Calculated properties

When SnS2 (P-3m1) is measured, the band gap is 2.28 eV (single crystal, XPS and inverse photoemission). According to hybrid DFT (HSE06), stannic sulfide (Pnnm, #58) has a calculated band gap of 1.0 eV.

According to r2SCAN+U, Sr2CoSbO6 (I4/mmm, #139) has a calculated min. direct gap of 1.69 eV.

At the hybrid DFT (HSE06) level, HgMnS2 (P-4m2, #115) shows a calculated min. direct gap of 2.00 eV.

At the isotropic Eliashberg theory in r2SCAN level, Sc3PbC (Pm-3m, #221) shows an isotropic Eliashberg T_c (r2SCAN) of 0.0 K.

According to DFT (PBEsol), K2LuZn3Ge3 (P3m1) has a calculated band gap of 0.0 eV.

At the r2SCAN+rVV10 level, Rh3Ga2Pb (P6/mmm, #191) shows an ω_p (maximum over directions) of 5.75 eV and a plasma frequency anisotropy (ω_p,max − ω_p,min) of 3.22 eV.

According to r2SCAN+rVV10, Li2PdTe (F-43m) has a volume of 16 Å³/atom.

At the DFT (r2SCAN) level, Mg2Ni2In (P4/mbm, #127) shows a volume of 16 Å³/atom.

According to r2SCAN+D4, HgCdAsBr (Pmma, #51) has a volume of 31 Å³/atom.

According to DFT (r2SCAN), Mg4Pt3 (P4/mmm) has a fraction of incident solar radiation absorbed by a flat surface of 28 %, a localized surface plasmon resonance quality factor −ε_1/ε_2 at 633 nm of 0.93, a reflectivity R(λ = 633 nm) of 72 % and a visible light transmittance of a film 10 nm thick of 34 %.

Experiment gives YSb (Fm-3m) a volume of 29.28 Å³/atom (diffraction). At the r2SCAN+rVV10 level, B1 yttrium monoantimonide shows a volume of 30 Å³/atom.

According to DFT (r2SCAN), CuBO2 (I-42d, #122) has an electron effective mass of 0.54 m₀.

When InSe (hexagonal) is measured, the hole mass is 0.5 m_e (in the basal plane). At the r2SCAN+rVV10, averaged at 300 K level, indium(II) selenide (C2/m, #12) shows a direction-averaged hole mass of 0.78 m₀.

According to perturbation theory (PBEsol), samarium oxysulfide (P-3m1, #164) (temperature: 300, carriers: holes, doping: 19) has a high-frequency dielectric constant used as input to AMSET of 5.4.

At the DFT (r2SCAN) level, rubidium hexafluorostannate(IV) (P-3m1, #164) shows a volume of 17 Å³/atom.

According to r2SCAN+D4, AlO(CNO) (Pmmn) has a net spin moment of 0.0 Bohr magnetons per atom.